{"formula": "ScVPSb", "sg": "P63mc", "case": "at 20 GPa", "xc": "GGA-PBE", "computed energy gap [eV]": 0.00}
{"formula": "Os", "sg": "P6₃/mmc, No. 194", "case": "at 5 GPa", "experiment": "Os (P63/mmc) at ambient pressure: band gap 0 eV (a metal, no gap)", "xc": "DFT-LDA", "computed energy gap [eV]": 0.00}
{"formula": "ordered Ge₀.₅Si₀.₅O₂", "sg": "Cmmm, No. 65", "xc": "HSE", "computed energy gap [eV]": 5.12}
{"formula": "LiV₂O₄", "sg": "P2₁/m, No. 11", "case": "-4.5% uniaxial strain along [001], other dimensions held", "xc": "GGA-PBEsol", "computed energy gap [eV]": 0.00}